Computed values

HSE06 hybrid DFT predicts that rhombohedral lanthanum gallate has a cell volume per atom of 12 Å^3/atom. Experimentally, it has a volume of 11.91 Å³/atom (diffraction).
optB88-vdW gives HfPtGa (space group P6_3/mmc) a formation enthalpy of -0.9 eV per atom.